First-principles data

Calculations on BiMnO3 (C2/c) with PBEsol (remark: without LO-TO splitting) yield a highest optical phonon frequency at Γ of 527 cm-1. As measured, it has a highest zone-centre phonon of 637.4 cm⁻¹ (300 K, Raman scattering).
Calculations on EuF3 (Pnma) with PET-OMATPES (a learned potential that was trained on r2SCAN), at its own relaxed structure and not DFT's yield a heat of formation of -4.00 eV per atom. In experiments on it, the formation enthalpy is -4.1955 eV/atom (orthorhombic, 298 K).
With optB88-vdW, we obtain for lanthanum oxytelluride (I4/mmm) a lattice parameter a of 4.130 Å and a c lattice constant of 13.096 Å. When it is measured, a = 4.123, c = 13.096 Å (diffraction).
Calculations on CsErTe$_{3}$Zn (Cmcm) with revTPSS yield a heat of formation of -1.11 eV per atom.
Calculations on green phase Gd211 with revPBE yield a spin magnetic moment μ$_{S}$ on the gadolinium atom of 6.81 μ_B and a spin magnetic moment μ$_{S}$ on the copper atom of 0.54 μ_B.
With r2SCAN, we obtain for chalcopyrite CuSe$_{2}$Tl a computed energy band gap of 0.00 eV.
With r2SCANh, we obtain for lanthanum copper oxyselenide (P4/nmm) a lattice parameter a of 4.057 Å and a c lattice constant of 8.821 Å. Measurements on it find a = 4.067, c = 8.801 Å.
With PBE, we obtain for α-strontium metatantalate a heat of formation of -3.02 eV per atom.
Calculations on PRe$_{2}$ (Pnma) with vdW-DF-cx yield a c$_{33}$ of 530 GPa, a c$_{44}$ of 222 GPa and a c$_{66}$ of 185 GPa.
With r2SCAN+rVV10, we obtain for perovskite potassium cobalt fluoride (remark: the highest polar mode's) a zone-center transverse-optic mode frequency ω$_{TO}$ of 456 cm-1.
With B3LYP, we obtain for beta-gallium(III) selenide a computed direct band gap of 2.16 eV. In experiments on it, the band gap is 1.98 eV (β, 300 K, electrical).
With AM05, we obtain for Ga$_{3}$Nb$_{5}$ (I4/mcm) a heat of formation of -0.38 eV per atom. In experiments on Ga3Nb5 (I4/mcm), the formation enthalpy is -212 kJ/mol (powder, high-temperature direct synthesis calorimetry).
Calculations on AlB2-type holmium diboride with PBEsol yield a V/N of 11.6 Å³ per atom. In the lab, it shows a volume of 11.85 Å³/atom (diffraction).
Calculations on tetragonal thallium monoselenide with BEEF-vdW yield a V/N of 31.4 Å³ per atom. Experimentally, it has a volume of 28.02 Å³/atom (diffraction).
Calculations on D022 niobium trialuminide with r2SCANh yield a lattice parameter a of 3.826 Å and a c lattice constant of 8.567 Å. Experimentally, NbAl3 (I4/mmm) has a = 3.845, c = 8.601 Å (D0_22).
With SCAN, we obtain for alamosite (lead metasilicate) a V/N of 14.8 Å³ per atom. In experiments on it, the volume is 14.93 Å³/atom (diffraction).
With B3LYP, we obtain for sodium trititanate (P2$_{1}$/m) (on the r2SCAN structure) a computed energy band gap of 5.06 eV. Experimentally, it has an optical gap of 3.7 eV (pristine, undoped, UV-vis diffuse reflectance).
Calculations on α-tin monosulfide (Pnma) (on the r2SCAN+rVV10 structure) with r2SCAN with spin-orbit coupling, by independent particles and with the shift to HSE06's gap, where absorption reaches 1 per μm (remark: by direct transitions alone, 0.39 eV above the indirect gap) yield a computed optical band gap energy of 1.55 eV. Experiment gives SnS (Pnma) a band gap of 1.01 eV (powder, diffuse reflectance spectroscopy).
Calculations on half-Heusler HfPdSn (F-43m) with B3LYP yield a V/N of 21.8 Å³ per atom. As measured, HfPdSn (F-43m) has a volume of 20.83 Å³/atom (diffraction).
With r2SCAN, we obtain for CdI2-type nickel ditelluride a heat of formation of -0.23 eV per atom. In the lab, it shows a formation enthalpy of -21 kcal/mol (298 K).
With revPBE+D3, we obtain for A15 Ti3Ir (Pm-3n) a net magnetization of 0.00 μ_B/atom.
With PBEsol, we obtain for tantalum(V) nitride (Cmcm) (remark: the highest of several in any direction) a Γ-point LO phonon wavenumber of 934 cm-1.
With vdW-DF-cx, we obtain for calcite-type vanadium borate a net magnetization of 0.40 μ_B/atom. As measured, it has a saturation moment per atom of 0.362 μB (single crystal, static magnetisation).
Calculations on beta-cadmium diphosphide with PBE0 yield a computed energy band gap of 2.81 eV. When CdP2 (P43212) is measured, the band gap is 2.02 eV (single crystal, 293 K).
Calculations on Heusler GeMnRh$_{2}$ (Fm$\bar{3}$m) with revPBE+D3 yield a heat of formation of -0.51 eV per atom.
With evGW0, we obtain for YAG (YAG) (on the r2SCAN structure) a computed energy band gap of 7.74 eV. In experiments on it, the band gap is 6.5 eV (garnet, 298 K).
With AM05, we obtain for rock-salt strontium telluride (Fm$\bar{3}$m) a heat of formation of -1.71 eV per atom.
With optB88-vdW, we obtain for fcc cesium a V/N of 103.8 Å³ per atom. As measured, Cs (Im-3m) has a volume of 110.45 Å³/atom (5 K, diffraction).
Calculations on livingstonite (HgS$_{8}$Sb$_{4}$) with rev-vdW-DF2 yield a V/N of 24.0 Å³ per atom. In experiments on it, the volume is 24.64 Å³/atom (diffraction).
Calculations on rock-salt cesium hydride (Fm$\bar{3}$m) with r2SCAN0 yield a c$_{33}$ of 24.7 GPa, a c$_{44}$ of 4.8 GPa and a c$_{66}$ of 4.8 GPa.
Calculations on bixbyite indium oxide (Ia$\bar{3}$) with vdW-DF-cx yield a c$_{33}$ of 234 GPa, a c$_{44}$ of 58.6 GPa and a c$_{66}$ of 58.6 GPa.
Calculations on Mn2Al3Si3O11(OH)3 (P21/m) with vdW-DF3-opt2 yield a spin magnetic moment μ$_{S}$ on the manganese atom of 4.14 μ_B.